Computed values

At the DFT-HSE06 level, the niobium chromium boride NbCrB₈ (No. 12) shows an incompressibility of 271 GPa.
At the DFT-PBEsol level, Ti4NbGa3 (I4/mcm) shows an incompressibility of 138 GPa.
According to DFT-r2SCAN, the Ca-Ag-Bi compound Ca₄Ag₃Bi (No. 166) has an incompressibility of 36 GPa.
According to PET-MAD-S 1.6+D3(BJ) (machine-learned potential), the sodium thallium iodide Na₄TlI₅ (No. 71) has an incompressibility of 19 GPa.
At the PET-MAD-S 1.6 (machine-learned potential) level, the barium indium antimonide BaIn₄Sb₂ (No. 12) shows an incompressibility of 27 GPa.
At the DFT (LDA) level, AgSO₄ (silver(II) sulfate) (No. 82) shows an incompressibility of 34 GPa.
At the DFT-PBEsol level, the hafnium gallium phosphide Hf₆GaP₂ (No. 189) shows an incompressibility of 150 GPa.
According to DFT-PBEsol, Zr₄BTe₄ (No. 12) has an incompressibility of 65 GPa.
At the PET-MAD-S 1.6 (machine-learned potential) level, RbCuF3 (I4/mcm) shows an incompressibility of 42 GPa.
At the PET-OMat-S (machine-learned potential) level, LaPrMo₄Si₄C₂ (No. 139) shows an incompressibility of 162 GPa.
According to PET-OMAD-S (machine-learned potential), La₆SbBi₃As₂ (No. 5) has an incompressibility of 52 GPa.
According to MACE-MPA-0 (machine-learned potential), TiCo2Ga3 (Cmcm) has an incompressibility of 109 GPa.
At the PET-MAD-S 1.6+D3(BJ) (machine-learned potential) level, BaAg2F12 (P-4m2) shows an incompressibility of 23 GPa.
At the DFT-PBEsol level, the Fe-In-Sn-Pb compound Fe₃InSnPb (No. 38) shows an incompressibility of 99 GPa.
According to SevenNet-0 (machine-learned potential), the Ta-Au-Zn compound TaAuZn₂ (No. 65) has an incompressibility of 173 GPa.
According to DFT-PBEsol, HfMoCN (No. 157) has an incompressibility of 264 GPa.
According to DFT-PBEsol, WSnS₃Se (No. 44) has an incompressibility of 34 GPa.
At the DFT-r2SCAN level, Ti2PdGe2 (P4/mbm) shows an incompressibility of 150 GPa.
According to DFT-PBEsol, the Ca-Au-Ag compound CaAu₄Ag₂ (No. 139) has an incompressibility of 112 GPa.
According to EAM (force field), the Au-Ag-Al compound AuAg₄Al (No. 65) (remark: doubtful: it relaxed to a cell whose proportions differ from the given one's by over 8%) has an incompressibility of 106 GPa.
At the DFT-HSE06 level, Nb₈CN₄ (No. 123) shows an incompressibility of 284 GPa.
At the PET-OMAD-S (machine-learned potential) level, Ca2MgCu4 (I4/mcm) shows an incompressibility of 50 GPa.
At the PET-MAD-S 1.6 (machine-learned potential) level, HfIr3 (Pm-3m) shows an incompressibility of 251 GPa. As measured, it has a bulk modulus of 297.9 GPa (sound velocity).
According to GAM, FrK2AgAu2Bi2 (C2/m) has an incompressibility of 14 GPa.
At the PET-MAD-S 1.6 (machine-learned potential) level, Au4Li3 (Immm) shows an incompressibility of 73 GPa.
At the SevenNet-0 (machine-learned potential) level, Ta₄Al₂CN (No. 164) shows an incompressibility of 214 GPa.
According to PET-MAD-S 1.6 (machine-learned potential), Cs₂Rb₄Au₆SbAs₃ (No. 6) has an incompressibility of 21 GPa.
According to DFT-PBEsol, La4SnPbO10 (P2/m) has an incompressibility of 152 GPa.
According to DFT-PBEsol, the Pd-Ag-Sn compound Pd₃Ag₂Sn (No. 10) has an incompressibility of 152 GPa.
At the PET-OMat-S (machine-learned potential) level, the cesium rubidium chromium selenide CsRb₂Cr₃Se₆ (No. 8) shows an incompressibility of 42 GPa.
At the MACE-MPA-0 (machine-learned potential) level, the strontium tin lead oxide Sr₈SnPbO₁₂ (No. 148) shows an incompressibility of 83 GPa.
At the SevenNet-l3i5 (machine-learned potential) level, Na₄In₄As₃P (No. 1) shows an incompressibility of 23 GPa.